cinnabar-type HgTe, As_Te center, on 1 of 12 sublattice sites
functional: r2SCAN+D4
remark: doubtful: it includes the strain energy of another functional's geometry
substitution energy: 0.98 eV

GeNi, thin film exposing the (001) face, about 12 Å thick, with aluminum in place of the outermost germanium
functional: GGA-PBEsol
work function: 4.00 eV

AgZr2 (I4/mmm, no. 139)
functional: EAM (force field)
remark: doubtful: it relaxed to a cell whose proportions differ from the given one's by over 8%
volume: 21.4 Å³ per atom
measured: volume = 21.08 Å³/atom (diffraction)

beta-N4Sn3, (0001) surface, 5.2 Å thick layer
functional: GGA-PBEsol
remark: doubtful: it includes the strain energy of another functional's geometry
surface energy: 1.72 J/m²

ordered Si0.5Ge1.5N2O (P1, no. 1)
functional: GGA-PBEsol
electron effective mass: 0.38 electron masses

AlSbZr2 (Pmn2_1, no. 31)
functional: GGA-PBE
calculated band gap: 0.00 eV

ordered Mg0.25Zn0.75S0.5Se0.5 (P3m1, no. 156), (11-20) surface, 8.0 Å thick layer
functional: PBEsol+D3(BJ)
ionization energy: 6.07 eV

ordered Mg0.75Zn0.25O (P4/mmm, no. 123), (110) surface, 8.5 Å thick layer
functional: HSE
calculated smallest direct gap: 4.290 eV

C4Nb2TaTi (P4mm, no. 99), V_Ti× center, relative to the pure elements, supercell of 32 atoms
functional: r2SCAN+rVV10+SOC
remark: doubtful: it includes the strain energy of another functional's geometry
formation energy: 6.20 eV

Cd8Hg3S2Se10Zn (P1, no. 1)
functional: PET-OMat-S+D3(BJ) (machine-learned potential)
volume: 27.8 Å³ per atom

β-SiZr (Cmcm, no. 63), (110) surface, 14.0 Å thick layer
functional: WC
density of states within about 0.2 eV of the Fermi level: 0.625 states/eV per atom

GaAlNP (P3m1), (11-20) surface, 8.9 Å film
functional: GGA-PBE
surface energy: 0.34 J/m²

MgZnO2 (P3m1), (11-20) surface, 8.2 Å film
functional: HSE
electron affinity: 3.00 eV

Ge4TaW (Cmmm, no. 65), (100) surface, 4.7 Å thick layer
functional: GGA-PBEsol
density of states within about 0.2 eV of the Fermi level: 0.774 states/eV per atom

ordered ZnSe0.5Te0.5 (P3m1, no. 156), (11-20) surface, 8.3 Å thick layer
functional: HSE06@PBE
electron affinity: 3.23 eV

AlNi2Y2 (Immm, no. 71), (100) surface, 4.1 Å thick layer
functional: AM05
surface energy: 1.62 J/m²